Formula & Symmetry & Case & Functional & Remark & Result & lab value \\
\hline
Ni$_{3}$Te$_{2}$ & P2$_{1}$/m & +0.5% biaxial strain in the (001) plane & LDA & - & average DOS within approximately ±0.2 eV of the Fermi level 0.824 states/eV per atom & - \\
Pd$_{4}$ZnPb & P$\bar{6}$m2 & - & PET-OMat-S (machine-learned potential) & - & atomic volume 16.8 Å³ per atom & - \\
K$_{8}$SeO$_{3}$ & Pm$\bar{3}$m & - & PBE & doubtful & hole effective mass (harmonic mean over directions) 4.375 m₀ & - \\
PbCdGeS$_{4}$ & I$\bar{4}$ & -1.2% biaxial strain in the (001) plane & PBE & - & atomic volume 29.6 Å³ per atom & - \\
Bi$_{5}$SbAs$_{6}$ & Cm & - & LDA & - & calculated E$_{g}$ 0.00 eV & - \\
Na$_{2}$O & P6$_{3}$/mmc & - & revPBE+D3 & doubtful: it relaxed to a cell whose proportions differ from the given one's by over 8% & heat of formation -1.26 eV atom⁻¹ & Na2O (Fm-3m): formation enthalpy = -99 kcal/mol (298 K) \\
ZnGeN2 & P3m1 & +2.25% biaxial strain in the (0001) plane & PBEsol & doubtful & minimum distance from N to its nearest neighbors 1.789 Å & - \\
TiNb2Si6 & C222 & - & PET-OMAD-S (machine-learned potential) & - & atomic volume 14.2 Å³ per atom & - \\
ZrPb & Pm$\bar{3}$m & - & PBEsol & without LO-TO splitting & top zone-centre optical mode 148 cm-1 & - \\
Sr2HfRuO6 & I4/m & -2% biaxial strain in the (100) plane & MACE-MPA-0 (machine-learned potential) & - & atomic volume 13.0 Å³ per atom & - \\
GaAl$_{2}$PAs$_{2}$ & I$\bar{4}$m2 & - & PBE+D3(BJ) & - & shear sound speed (polycrystalline) 3.348 km s⁻¹; Debye temperature from elastic constants 395.4 K & - \\
LiMo$_{3}$Te$_{6}$ & P$\bar{3}$m1 & - & LDA & doubtful: it includes the strain energy of another functional's geometry & heat of formation -0.18 eV atom⁻¹ & - \\
NaSi & C2/c & - & SevenNet-l3i5+D3(BJ) (machine-learned potential) & - & atomic volume 21.6 Å³ per atom & volume = 24.23 Å³/atom (293 K, diffraction) \\
zincblende GaN & - & +2.25% uniaxial strain along [001], other dimensions held & r2SCAN+D3(BJ) & - & hole effective mass (harmonic mean over directions) 0.368 m₀; strain energy E$_{s}$ 5.006 meV per atom; uniaxial normal stress (compression negative) 6.594 GPa & unstrained GaN (wurtzite, P63mc): hole mass = 0.8 m_e (approximate) \\
Ga4Al2SbPAs4 & C2 & +1% biaxial strain in the (001) plane & PBEsol & - & CBM effective mass 0.05 m₀ & - \\
SnSTe & F-43m & on the lattice of ReSTe & PBEsol & - & calculated E$_{g}$ 0.00 eV & - \\
Ba$_{2}$Sc$_{4}$HfZrO$_{12}$ & Pm & - & HSE06 & - & calculated E$_{g}$ 5.05 eV & - \\
Ge2TeSe & P4/mmm & - & rev-vdW-DF2 & - & heat of formation -0.13 eV atom⁻¹ & - \\
pyrite-type HAlO$_{2}$ & - & - & PBEsol & - & calculated minimum vertical band gap 5.434 eV & - \\
Ta$_{2}$Nb$_{3}$C$_{2}$N$_{3}$ & Amm2 & +2% biaxial strain in the (001) plane & LDA & - & calculated E$_{g}$ 0.00 eV & - \\
cinnabar CdTe & P3$_{1}$21 & on the lattice of HgTe & revPBE & - & calculated minimum vertical band gap 0.167 eV & unstrained CdTe (F-43m): band gap = 1.49 eV (300 K) \\
VNb$_{2}$TaO$_{8}$ & Pm & +4.5% shear strain between [010] and [100] & WC & - & average DOS within approximately ±0.4 eV of the Fermi level 0.474 states/eV per atom; spin polarization near E$_{F}$ 33.22 %; maximum spin magnetic moment on a single atom 1.764 Bohr magnetons & - \\
Ag & Im-3m & - & PBEsol & - & density ρ 10.70 g/cm3; average nearest-neighbor distance 2.791 Å; lattice constant a 3.223 Å; average Ag-site bond length (8 nearest neighbors) 2.791 Å & Ag (cubic close-packed, Fm-3m): density = 10.5 g/cm³ \\
FePtSb & P$\bar{6}$2m & at 6 GPa & LAK & - & total magnetic moment per atom 0.96 Bohr magnetons per atom & - \\
YInGa$_{2}$O$_{6}$ & R3 & - & revPBE & - & atomic volume 12.3 Å³ per atom & - \\
GaTe & - & nanosheet, +1% biaxial strain in its plane & LDA & - & ionisation energy 5.42 eV & - \\
ordered Ta$_{0.25}$Nb$_{0.75}$N & C2/m & at 5 GPa & r2SCAN & - & calculated E$_{g}$ 0.00 eV & - \\
TaNb$_{2}$Ru$_{9}$ & Cmmm & +0.8% biaxial strain in the (100) plane & PBEsol & - & calculated E$_{g}$ 0.00 eV & - \\
CaZrO$_{2}$I$_{2}$ & P4mm & - & MACE-MPA-0+D3(BJ) (machine-learned potential) & - & atomic volume 22.1 Å³ per atom & - \\
TaMoCo$_{6}$ & P4/mmm & - & PET-OMat-S (machine-learned potential) & - & Hill shear modulus 122.2 GPa; Young's modulus (Voigt–Reuss–Hill average) 310.5 GPa; second-order elastic constant C$_{11}$ 333.1 GPa; second-order elastic constant C$_{12}$ 176.2 GPa; second-order elastic constant C$_{13}$ 170.5 GPa; second-order elastic constant C$_{33}$ 332.9 GPa & - \\
La$_{3}$Pt$_{3}$Bi$_{4}$ & I$\bar{4}$3d & - & PBEsol & - & calculated E$_{g}$ 0.00 eV & - \\
ordered VGe$_{0.5}$Si$_{1.5}$ & C2 & - & PBEsol & - & average DOS within approximately ±0.2 eV of the Fermi level 0.546 states/eV per atom & - \\